Computed values

[r²SCAN+rVV10] MgLaLuSe4 in I4mm: mean electron mass = 0.61 electron masses
[HSE06@PBE] In2Ga3P2As3 in Cm, +1.5% biaxial strain in the (010) plane, other dimensions held: calculated band gap = 0.92 eV
[DFT-PBE] MnGeS3 in R3 (remark: not the ground state): density of states within about 0.2 eV of the Fermi level = 0.574 states/eV per atom, largest spin moment on one atom = 2.476 μB
[r²SCAN+D3(BJ)] Sb4SeTe5 in #1, +2% biaxial strain in the (100) plane: lattice constant a = 4.203 Å, lattice constant b = 7.482 Å, lattice constant c = 10.73 Å, density = 6.104 g/cm³, mean distance to the nearest neighbour = 2.953 Å, shortest distance from Sb to its first shell of neighbours = 2.769 Å
[mBJ] HfZr2SiO8 in #115: hole mass (harmonic mean over directions) = 1.570 m_e
[DFT-PBE] MgPb in #166: density = 7.135 g/cm³, mean distance to the nearest neighbour = 3.199 Å, lattice constant a = 3.563 Å, lattice constant c = 14.70 Å, mean distance from the Mg site to its 12 nearest neighbours = 3.381 Å
[DFT-PBE] hexagonal InGaO3 in P63/mmc, +3% uniaxial strain along [0001]: volume = 12.3 Å³ per atom [experimental value: unstrained InGaO3 (P63/mmc): volume = 11.42 Å³/atom (diffraction)]
[rVV10] Ru2Rh in #15: density of states within about 0.2 eV of the Fermi level = 0.899 states/eV per atom
[GLLB-SC] Mg3Cd2Zn3S8 in #35: mean electron mass = 0.24 electron masses
[r²SCAN+rVV10] BiI3 in P-31m: mean electron mass = 0.39 electron masses
[DFT (r2SCAN)] Ca2AuAs in #225, +3% biaxial strain in the (110) plane: volume = 24.5 Å³ per atom
[DFT (r2SCAN)] W3MoO12 in #107, -2.4% uniaxial strain along [110]: mean transverse strain = 0.905 %
[MS2] Zn4TeSeS2 in Cm: hole mass (harmonic mean over directions) = 0.344 m_e
[DFT-PBE] CuCoS2 in #187: net moment = 0.45 μB per atom
[PET-OMat-S (machine-learned potential)] W (tungsten) in #225 (remark: doubtful: the cell is unstable against strain in DFT): elastic constant C11 = 74.42 GPa, elastic constant C12 = 373.5 GPa, elastic constant C44 = -64.74 GPa
[rSCAN] ZrSn3S8, 2D sheet, -1.2% biaxial strain in its plane: ionization potential = 6.95 eV
[DFT (r2SCAN)] β-tungsten monoboride in #63, at 20 GPa: density of states within about 0.2 eV of the Fermi level = 0.350 states/eV per atom, mean Fermi velocity = 7.424 10⁵ m/s
[DFT-PBE] FePtNi6 in #123, +1.5% uniaxial strain along [001], other dimensions held: net moment = 0.86 μB per atom
[MACE-MPA-0 (machine-learned potential)] MnBi2S4, 2D sheet, -1% biaxial strain in its plane: energy relative to the unstrained cell = 1.395 meV/atom, mean in-plane stress, positive in tension = -1.183 N/m
[DFT-PBE] Pd3FeSn2 in #62: volume = 17.1 Å³ per atom
[DFT-PBEsol] ZrCu3O4 in #10, at 1.5 GPa: volume = 12.2 Å³ per atom
[DFT (LDA)] Al2InGaTeSe3, 2D sheet, -1% biaxial strain in its plane (remark: doubtful): electron affinity = 4.12 eV
[EAM (force field)] FeCoPdCu in Pmmm, +3% biaxial strain in the (001) plane, other dimensions held (remark: doubtful: it relaxed to a cell whose proportions differ from the given one's by over 8%): energy relative to the unstrained cell = 20.40 meV/atom, mean in-plane stress, positive in tension = 8.268 GPa
[BLYP] Ag3CuNi2Sn2 in #115, +0.8% biaxial strain in the (001) plane (remark: doubtful: it relaxed to a cell whose proportions differ from the given one's by over 8%): volume = 17.5 Å³ per atom
[PBEsol+D3] SnSi4C5 in #119: calculated band gap = 1.01 eV
[DFT (LDA)] tetragonal lanthanum vanadate, +3% biaxial strain in the (100) plane, other dimensions held (remark: doubtful): hole mass (harmonic mean over directions) = 1.488 m_e
[revPBE] BN in F-43m, at 3 GPa: mean electron mass = 0.39 electron masses
[PBE0@PBE] SnGeN2 in #46: calculated smallest direct gap = 2.770 eV
[LAK] Hf3PtS3Se5 in #156: hole mass (harmonic mean over directions) = 0.971 m_e
[DFT-PBEsol] Hf5Zr5Pt6 in Amm2: density of states within about 0.4 eV of the Fermi level = 0.955 states/eV per atom
[HSE06@PBE] BaPbZr2O6 in P4/mmm: calculated smallest direct gap = 5.001 eV
[MACE-MPA-0+D3(BJ) (machine-learned potential)] HfZrO4 (HZO) in #7: volume = 11.8 Å³ per atom